Computed values

1. ligand dissociation step Rh(acac)(CO)(ad) → acac(ad) + Rh(CO)(ad) on the (111) facet of Rh, acac: acetylacetonate: harmonic transition-state theory on r2SCAN+rVV10//rev-vdW-DF2 (remark: the same calculation in rev-vdW-DF2 missed its lab check on barriers; the slab's lower magnetic state isn't used) log10 of the forward rate constant in s⁻¹ (200 °C) 3.5, log10 of the forward rate constant in s⁻¹ (300 °C) 5.3, log10 of the forward rate constant in s⁻¹ (400 °C) 6.6, log10 of the backward rate constant in s⁻¹ (300 °C, per site at unit coverages) 9.6
2. Rh$_{5}$Si$_{3}$ [Pbam, no. 55], with b the longest axis and c the shortest: r²SCAN lattice constant a 5.346 Å, lattice constant b 10.221 Å, lattice constant c 3.869 Å [measured: a = 5.32, b = 10.13, c = 3.9 Å (X-ray diffraction, on the paper's own axes)]
3. hydroxylated wurtzite ZnO(0001), with 5.6 bridging OH per nm², surface Zn atom (bonded to 3 O, and to O of the adsorbate; 1.4 Å below the adsorbate-free surface's top heavy atom) beside the adsorbed product of the step O-GaEt2* + H2O → O-GaEt(OH)* + C2H6 (earlier: GaEt3 binds at O-H and loses Et as C2H6), coverage 0.92 per nm²: HSE06 ΔSCF on r2SCAN+rVV10 geometries (remark: its lab check passed, but had no case like this; the slab has an unscreened polarization field; the slab's own field lowers the top's lines by roughly 0.2 eV against the substrate's; the product may have lower forms) core-level Zn 2p3/2 binding-energy shift (relative to the substrate's own line) -0.02 eV
4. inward hopping of N at the Ru (10$\bar{1}$0) facet, nitrogen at 1.4 atoms per nm², moving from its lowest energy minimum at depths up to 2.15 Å to its lowest at depths of 2.15 to 4.3 Å: RPBE + harmonic transition-state theory on rescaled rev-vdW-DF2 geometries and vibrations log10 of the rate constant in s⁻¹ (200 °C) -9.8, log10 of the rate constant in s⁻¹ (300 °C) -5.9, log10 of the rate constant in s⁻¹ (400 °C) -3.1
5. wurtzite Zn0.67Mg0.33O with S on 4.17% of the anion sites, stress-free, one quasi-random Zn32Mg16O46S2 cell: r2SCAN+rVV10 (remark: not checked against measurements) electromechanical coupling kt² 12.9 %
6. a free-standing (100) film of 8 cation layers cut from polar orthorhombic (Pca21) ZrO2, polar axis c, with 2 H2O taken up on each face per 26 Å² cell: r2SCAN+rVV10 (remark: not checked against measurements; sensitive to the arrangement of H; the k-mesh can miss a band edge) electron affinity (from the bulk band edge, mean of both faces) 1.92 eV
7. hydroxylated α-Al$_{2}$O$_{3}$(0001) surface (15.3 bridging OH nm⁻²), reaction O-H* + O-SiHCl2* → (O)2SiHCl* + HCl (later ligand exchange; following O-H* + SiHCl3 → O-SiHCl2* + HCl; the grafted Si is bonded to one O of the surface), 1.37 nm² surface cell: r2SCAN+rVV10 zero-point correction to the activation barrier -0.03 eV, zero-point correction to the reaction energy (to the separated products) -0.16 eV
8. solid Al(C5H7O3)3 (C5H7O3 has SMILES COC(=O)C=C(C)[O-]), P$\bar{1}$ phase, molecular solid, 2 formula units in each primitive cell: rev-vdW-DF2 (remark: this method missed its lab check on differences between like compounds; melting and decomposition are ignored; this method overstates metal-organics' vapor pressures, on average over tenfold; a very soft mode may overstate the entropy and pressure; this functional's sublimation energies depend on the pseudopotentials) log10 of the vapor pressure in Pa (25 °C) -3.7, log10 of the vapor pressure in Pa (75 °C) -0.2, log10 of the vapor pressure in Pa (125 °C) 2.4, log10 of the vapor pressure in Pa (175 °C) 4.4, sublimation temperature at a vapor pressure of 1 Torr 392 K
9. O-vacancy defect near the interface of an amorphous Al$_{2}$O$_{3}$ film on amorphous InGa$_{3}$Zn$_{2}$O$_{8}$, d$_{int}$ = 2.6 Å (in a-InGa$_{3}$Zn$_{2}$O$_{8}$, from interface #1): TASK (remark: one site in one model; the glass itself may hold the carrier; includes a wider rearrangement of the stack; a lower structure may be missing; the same calculation in HSE06 missed its lab check) transition level above valence band of amorphous InGa3Zn2O8 (+2/0) 2.00 eV
10. surface reaction N$_{2}$H$_{4}$(ads) + O(ads) → NH$_{2}$NH(ads) + OH(ads) on Mo(110) bearing 10.7 preadsorbed O per nm², surface cell area 1.12 nm²: harmonic transition-state theory on RPBE//rev-vdW-DF2 (remark: the layer has a lower arrangement that the search missed; the layer rearranges into a higher form than its reference, and a lower one may exist) log10 of the forward rate constant in s⁻¹ (200 °C, per site at unit coverages) -3.1, log10 of the forward rate constant in s⁻¹ (300 °C, per site at unit coverages) -0.4, log10 of the forward rate constant in s⁻¹ (400 °C, per site at unit coverages) 1.6, log10 of the backward rate constant in s⁻¹ (300 °C, per site at unit coverages) -1.2
11. t-KNbO$_{3}$(001) (space group P4mm) between TiN(001) electrodes in short circuit, 17 cation planes thick, ending in NbO2, rock-salt TiN strained to fit the film, abrupt single-domain model, planes counted from the interface that the polarization points away from: r2SCAN+rVV10 (remark: not checked against measurements; the electrode is strained by up to 6.0%) out-of-plane polar cation-anion offset in cation plane 7 0.16 Å, out-of-plane polar cation-anion offset in cation plane 8 0.09 Å, out-of-plane polar cation-anion offset in cation plane 9 0.14 Å, out-of-plane polar cation-anion offset in cation plane 10 0.08 Å, out-of-plane polar cation-anion offset in cation plane 11 0.13 Å, out-of-plane polar cation-anion offset in cation plane 12 0.07 Å
12. ZrO$_{2}$:Ba (Pca2₁, 3.12% cation-site substitution, 1.56% of O sites vacant for charge balance), (001)-oriented film, ε = +3% (biaxial), one Zr$_{31}$BaO$_{63}$ special quasirandom structure, monodomain, x1 along the long cell axis, x3 along P referenced to fluorite: LDA (remark: not checked against measurements) elastic constant C11 220 GPa, elastic constant C22 317 GPa, elastic constant C33 307 GPa, elastic constant C23 96 GPa, elastic constant C13 69 GPa, elastic constant C12 54 GPa
13. dissociation of adsorbed CH$_{3}$N into CH$_{3}$* and N* on Si-terminated t-MoSi$_{2}$(112) (tetragonal): RPBE//rev-vdW-DF2 (remark: not checked against measurements; the surface itself rearranges) reaction energy (each species adsorbed separately) -0.86 eV
14. Cl at the Rh/TiN coincidence phase boundary with (111) planes facing each other and Ti-terminated TiN, one solute per 1.00 nm² of interface, lattice-matched at 16:13 surface cells with a 13.9° twist, mismatch strain of -0.4% and -0.4% taken up by TiN: PBEsol (remark: not checked against measurements; an idealized interface, with no sites tried inside the TiN) segregation energy from a substitutional site in bulk Rh (negative if bound) (most stable site) -0.88 eV
15. bare Si(100) in the p(2×2) buckled-dimer reconstruction, C atom (bonded to O and Mo; C-O 1.14 Å, C-Mo 2.11 Å; one of 2 alike) of intact adsorbed Mo(CO)6, adsorption density 0.85 nm⁻²: HSE06 ΔSCF on r2SCAN+rVV10 geometries (remark: its lab check passed, but had no case like this; at best metastable, as a reacted form is lower; less sure, as electrons probably drifted into a level that the hole pulls down) core-level C 1s binding energy (from the vacuum level of the adsorbate-free surface, calibrated to one measured line) 292.85 eV
16. CH$_{3}$CCC(CH$_{3}$)O adsorbed on the Al/Ni-terminated NiAl(110) surface: rev-vdW-DF2 shortest bond from adsorbate C to surface Ni 1.96 Å, shortest bond from adsorbate C to surface Al 2.08 Å, shortest bond from adsorbate O to surface Al 1.89 Å, longest C-C bond length within the adsorbate 1.53 Å, C-O bond length within the adsorbate 1.30 Å
17. β-Si$_{3}$N$_{4}$, Zr dopant on a Si site, charge -1, spin 1/2, about Cs symmetry, nucleus: N with 3 Si at 1.73 to 1.76 Å, 3.16 Å from the atom with the most spin: r2SCAN on HSE06 geometries quadrupole coupling eQVzz/h of ¹⁴N -2.08 MHz, net spin on the atom (in its Voronoi cell) 0.052 electrons
18. α-cristobalite SiO$_{2}$(101) slab bearing 4.9 single silanols (≡Si-OH) per square nanometer of surface, band of the O-H stretch of hydrogen-bonded OH bonded to Mo and Si (one mode per cell) at the reacting site after the step Mo(CO)6 → Mo(CO)5* + CO, cell area 1.6 nm²: r2SCAN+rVV10 (remark: not checked against measurements; the product may have lower forms) infrared intensity (per cell, field normal to the surface) 1.6 km/mol
19. Al$_{2}$Lu [Fd$\bar{3}$m, no. 227], Cl interstitial: RPBE (remark: not checked against measurements) formation energy relative to that of Cl's most stable site (extreme Al-rich limit, where a native defect costs no energy) 2.22 eV, formation energy relative to that of Cl's most stable site (extreme Lu-rich limit, where a native defect costs no energy) 1.55 eV, formation energy relative to that of Cl's most stable site (chemical potentials midway between their two extremes) 1.22 eV
20. initially clean rutile SnO$_{2}$(110) with 2.3 adsorbed HCl molecules per nm², removal of one surface atom as H2O(g), 1.29 nm² surface cell: rev-vdW-DF2//r2SCAN+rVV10 (remark: not checked against measurements; an upper bound; sensitive to the slab's thickness) removal energy (at the easiest site found, with any ligands taken from the surface) 3.37 eV
21. non-crystalline In-Ga oxide of metal composition In:Ga = 1:1, In atom (bonded to 5 O at 2.06 to 2.22 Å), quenched, defect-free, sample ID 1: HSE06 on r2SCAN geometries (remark: such values missed their lab check, which had only other elements; a learned potential made the glass) quadrupole coupling C_Q of ¹¹⁵In 84 MHz
22. P6_3mc AlN, film orientation (0001), biaxial strain ε = +3%: r²SCAN (remark: the same calculation in r2SCAN+rVV10 missed its lab check) optical permittivity perpendicular to c 4.27, optical permittivity along c 4.40
23. Ga$_{2}$S$_{3}$ monolayer (α-In$_{2}$Se$_{3}$ prototype), biaxial strain of -1%, optimized from a polar starting geometry, lower metal four-coordinate and upper metal six-coordinate: HSE06 on r2SCAN+rVV10 geometries (remark: not checked against measurements) theoretical band gap 2.7 eV
24. HfZrO4 [Pc], vacancy of Zr, net spin 0 μB at charge 0 and 1 μB at charge -1: DD-r2SCAN (remark: the same atoms are lower as another defect) transition level above valence band (0/-1) 1.73 eV, transition level below conduction band (0/-1) 4.60 eV